DFT results

As measured, unstrained In3Ni2 (P-3m1) has a volume of 17.65 Å³/atom (diffraction). In₃Ni₂ (P3̄m1) (+1.6% uniaxial strain along [11-20]) was studied in LDA, where its volume equals 17.0 Å3/atom. Within LDA, InNaCs₂Br₅Cl (I4mm) (remark: doubtful) is found to have a hole effective mass mh* harmonically averaged over directions of 1.041 mₑ. AuCs₂Br (P4/mmm) was studied in r2SCAN+D3(BJ), where its ΔHf equals -1.26 eV atom⁻¹. Within revM06, Mg₂BaSb₂ (P3̄m1) is found to have a computed bandgap of 2.60 eV. Within PET-OMat-S (machine-learned potential), Al₂GaInN₄ (P4̄2m) (+2% biaxial strain in the (001) plane, other dimensions held) is found to have an energy relative to the unstrained structure of 10.75 meV per atom and a mean in-plane stress (negative in compression) of 6.797 GPa. ZrHfCa₂SbP₃ (Pm) (at 2 GPa) was studied in r²SCAN, where its lowest zone-center optical phonon frequency (negative if imaginary) equals 84.68 cm^-1. Within HSE, RhFr₂F₅ (P4/mmm) is found to have a computed bandgap of 2.48 eV. Within MACE-MPA-0 (machine-learned potential), Ti3Ru (Cmcm) is found to have a lowest zone-center optical phonon frequency (negative if imaginary) of 136.3 cm^-1.